RaHfSe₃ (Pnma, No. 62) / r2SCAN / computed Eg (direct): 0.93 eV
RbNaDy₂O₄ (P6₃/mmc, No. 194) / HSE06 (remark: 4f levels left out) / computed Eg (direct): 5.49 eV / computed E_gap with SO coupling: 5.44 eV
MnGa₃O₆ (P-1, No. 2) / HSE06 / computed Eg (direct): 3.24 eV
mercury oxide (P3₁21, No. 152) / HSE06 / computed Eg (direct): 3.14 eV / computed E_gap with SO coupling: 3.02 eV / ρ: 9.91 g/cm3 / decomposition energy ΔEd (compound minus competing phases): -276 meV per atom [measured: density = 11.14 g/cm³ (trigonal); HgO (montroydite, Pnma): band gap = 1.9 eV]
La₅Nd₃O₁₂ (I2₁3, No. 199) / HSE06 (remark: 4f levels left out) / computed Eg (direct): 5.21 eV / computed E_gap with SO coupling: 5.09 eV
PdPtS₄ (P2₁/c, No. 14) / HSE06 / computed Eg (direct): 1.98 eV
SrLu2Se4 (Pnma) / HSE06 / computed Eg (direct): 2.17 eV / computed E_gap with SO coupling: 2.07 eV
Cu5Al25TeS39 (P1) / HSE06 / computed Eg (direct): 2.43 eV / computed E_gap with SO coupling: 2.37 eV
magnesium ditantalate (Pbcn, No. 60) / HSE06 / computed Eg (direct): 5.89 eV / computed E_gap with SO coupling: 5.78 eV [measured: MgTa2O6 (P42/mnm): band gap = 4.28 eV (absorption edge in optical transmission), optical gap = 4.28 eV (at an unstated temperature, from the absorption edge in transmission, on a single crystal)]
Ho₂CrO₆ (C2/c, No. 15) / HSE06 (remark: 4f levels left out) / computed Eg (direct): 3.05 eV
K₂In(HF₂)Se₂ (C222₁, No. 20) / r2SCAN+rVV10 / computed Eg (direct): 2.01 eV
Mg₂GaSbO₆ (R3, No. 146) / HSE06 / computed Eg (direct): 5.31 eV / computed E_gap with SO coupling: 5.11 eV
Cd(OH)F (P212121) / HSE06 / computed Eg (direct): 3.88 eV
barium zinc oxide (P3₁21, No. 152) / HSE06 / computed Eg (direct): 4.00 eV / computed E_gap with SO coupling: 3.97 eV / ρ: 5.79 g/cm3 / decomposition energy ΔEd (compound minus competing phases): -16 meV per atom
BiZn₆Al₆Ir₅O₂₄ (P-3m1, No. 164) / HSE06 / computed Eg (direct): 2.11 eV / computed E_gap with SO coupling: 1.94 eV
aluminium arsenide / HSE06 / computed Eg (direct): 2.93 eV [measured: smallest direct gap = 3.0 eV (approximate)]
NiTc₂O₈ (P-3, No. 147) / r2SCAN+U / computed Eg (direct): 3.40 eV
Mg₅Re₂N₈ (Pm, No. 6) / HSE06 / computed Eg (direct): 3.57 eV
calcium ferrite-type strontium scandate / HSE06 / computed Eg (direct): 5.17 eV / computed E_gap with SO coupling: 5.17 eV / ρ: 4.61 g/cm3 / decomposition energy ΔEd (compound minus competing phases): -30 meV per atom [measured: density = 4.59 g/cm³]
B₃AsP₂ (Cc, No. 9) / HSE06 / computed Eg (direct): 2.62 eV / computed E_gap with SO coupling: 1.85 eV
AgSi₂H₂Br (P2₁/m, No. 11) / HSE06 / computed Eg (direct): 2.47 eV
tetragonal β-bismuth trioxide / HSE06 / computed Eg (direct): 2.66 eV / computed E_gap with SO coupling: 2.48 eV [measured: band gap = 2.58 eV (β, tetragonal), band gap = 2.58 eV (β, indirect)]
LiCaLaWO₆ (Pc, No. 7) / HSE06 / computed Eg (direct): 4.86 eV
K₂Pb₂O₃ (I2₁3, No. 199) / HSE06 / computed Eg (direct): 2.36 eV